When Rb3As5O9 (P31m, No. 157) (fixed Cs3As5O9 cell) is calculated with DFT-PBE, the calculated electronic band gap is 3.05 eV.
We ran DFT-PBEsol on HfZrSi2O8 (I-4m2) (at 3 GPa) and found that its lowest Γ-point phonon frequency excluding acoustic modes (imaginary reported as negative) is 120.8 cm⁻¹.
We ran rigid-ion Morse (force field) on Mg2ZnO3 (P-3m1) (-3.6% uniaxial strain along [0001], other dimensions held) and found that its strain energy is 12.72 meV atom⁻¹ and its tension-positive uniaxial stress is -12.28 GPa.
We ran optB88-vdW on ordered In0.6Ga0.4P0.4As0.6 (R3m, No. 160) ((0001) plane strained biaxially by +0.5%) and found that its calculated electronic band gap is 0.00 eV.
When KCu4Se3 (P4/mmm) is calculated with PW91, the density of states N(E) averaged over approximately EF ± 0.2 eV is 0.386 states/eV per atom.
When a 2D slab of PtSSe is calculated with DFT-PBE, the IP is 5.88 eV.
We ran PET-OMat-S (machine-learned potential) on ordered PtCoGe0.5Si1.5 (Pm, No. 6) and found that its E_f is -0.54 eV/atom.
We ran rev-vdW-DF2 on ordered MoSe0.75Te1.25 (Pm, No. 6) (pressure: 8 GPa) and found that its volume is 21.1 A^3/atom.
We ran SevenNet-0 (machine-learned potential) on Pb2ZrSnO6 (Pmm2, No. 25) (+0.75% uniaxial strain parallel to [100]) and found that its strain energy is 0.488 meV atom⁻¹ and its tension-positive uniaxial stress is 1.408 GPa.
We ran DFT-r2SCAN on Yb2RbTlS2Se2 (R3m, No. 160) ((0001) biaxial strain, ε∥ = -3.6%, ε⊥ = 0) (remark: doubtful) and found that its density of states N(E) averaged over approximately EF ± 0.2 eV is 1.420 states/eV per atom.
We ran rev-vdW-DF2 on KBiZr2O6 (Pmm2, No. 25) (+3.6% uniaxial strain parallel to [010]) and found that its calculated electronic band gap is 3.08 eV.
When PbSiGe2 (P-4m2, No. 115) (ordered P222 structure) is calculated with DFT-r2SCAN, the density of states N(E) averaged over approximately EF ± 0.4 eV is 0.088 states/eV per atom.
When ordered WS1.25Se0.75 (Pm, No. 6) (Pm site ordering, fraction of unlike pairs = 46%) is calculated with GFN1-xTB (tight binding), the ΔE relative to the Pm ordered structure (25% unlike pairs) is -2.031 meV atom⁻¹.
In experiments on unstrained YAlO3 (Pnma), the refractive index is 1.95 (298 K, Ce-activated). In experiments on unstrained YAlO3 (orthorhombic distorted perovskite (Pbnm), Pnma), the electronic permittivity is 3.7 (single crystal, along c, 300 K, spectroscopic ellipsometry). When YAlO3 (Imma) (+1.5% uniaxial strain along [001], other dimensions held) is calculated with DFT-PBEsol, the lowest Γ-point phonon frequency excluding acoustic modes (imaginary reported as negative) is 109.4 cm⁻¹, the mean high-frequency relative permittivity is 4.269 and the directionally averaged long-wavelength refractive index is 2.066.
We ran DFT-r2SCAN on CsCl-type RuSi (Pm-3m, No. 221) (pressure: 4.5 GPa) and found that its volume is 12.2 A^3/atom.
We ran rVV10 on GeSb2S4 (R3m, No. 160) and found that its volume is 24.3 A^3/atom.
When ordered AlTe0.5Se0.25S0.25 (Pm, No. 6) ((100) plane strained biaxially by +0.5%) is calculated with DFT-PBE, the CBM effective mass is 0.56 m_e.
When Re3B (Cmcm, No. 63) is calculated with DFT-PBE, the longest B bond length in the first coordination shell is 2.247 Å.
When CaMgNH (I41md) (+0.75% biaxial strain in the (100) plane) is calculated with DFT (LDA), the strain energy is 0.723 meV atom⁻¹ and the mean in-plane normal stress in the tension-positive convention is 1.200 GPa.
We ran MACE-MPA-0 (machine-learned potential) on Al2NP (P3m1, No. 156) and found that its second-order elastic constant C44 is 53.89 GPa, its VRH Poisson's ratio is 0.300, its HV (empirical estimate) is 8.209 GPa, its polycrystalline longitudinal elastic wave velocity vl is 8.394 km s⁻¹, its polycrystalline transverse sound velocity is 4.485 km s⁻¹ and its Debye temperature derived from elastic moduli is 602.1 K.
When ordered PdGe0.5Si0.5 (P21/m, No. 11) ((010) plane strained biaxially by +0.75%) is calculated with DFT-PBEsol, the a-axis length is 5.678 Å, the unit-cell parameter b is 3.451 Å, the c-axis length is 6.219 Å, the D_calc is 8.546 g/cm3, the nearest-neighbor distance averaged over all atoms is 2.454 Å and the minimum first-shell distance around Ge is 2.506 Å.
When Li4Cu2GeSb (P-4m2) (+1.2% biaxial strain in the (100) plane) is calculated with DFT-PBEsol, the density of states N(E) averaged over approximately EF ± 0.2 eV is 0.211 states/eV per atom.
When TlS (I4/mcm) at ambient pressure is measured, the volume is 25.76 Å³/atom (diffraction). We ran PET-OMat-S (machine-learned potential) on tetragonal TlS (I4/mcm, No. 140) (pressure: 8 GPa) and found that its volume is 22.6 A^3/atom.
We ran BLYP on KNiS6I (P312, No. 149) and found that its density of states N(E) averaged over approximately EF ± 0.2 eV is 0.555 states/eV per atom.
When CaCu2O2 (I41/amd, No. 141) (fixed SrCu2O2 cell) is calculated with DFT-PBE, the lowest Γ-point phonon frequency excluding acoustic modes (imaginary reported as negative) is -120.0 cm⁻¹, the mean high-frequency relative permittivity is 6.032 and the directionally averaged long-wavelength refractive index is 2.456.
When FeCo2PtNi4 (P4mm, No. 99) is calculated with DFT-PBE, the density of states N(E) averaged over approximately EF ± 0.2 eV is 0.981 states/eV per atom, the spin polarization near the Fermi level is -62.39 % and the highest spin moment of any atom is 2.788 μB.
We ran PBE+D4 on Na2HOI (Pnma, No. 62) (remark: doubtful) and found that its hole effective mass mh* harmonically averaged over directions is 2.829 m_e.
When ZrS2 (P63mc, No. 186) is calculated with PBE+D3(BJ), the volume is 22.0 A^3/atom.
When a sheet of BiSbS3 is calculated with WC, the calculated electronic band gap is 0.82 eV.
We ran DFT-PBE on ordered ZnS0.5Se0.5 (P-4m2, No. 115) and found that its ΔE (vs. P3m1 phase) is -3.64 meV atom⁻¹.
When TaNbRu6 (P4/mmm) (-0.8% biaxial strain in the (001) plane) is calculated with LAK, the density of states N(E) averaged over approximately EF ± 0.2 eV is 1.004 states/eV per atom.
We ran GFN1-xTB (tight binding) on ordered PbSe0.5Te0.5 (P4/mmm, No. 123) (P2/m site ordering, fraction of unlike pairs = 67%) and found that its energy difference ΔE with respect to the R-3m ordered configuration is 53.01 meV atom⁻¹.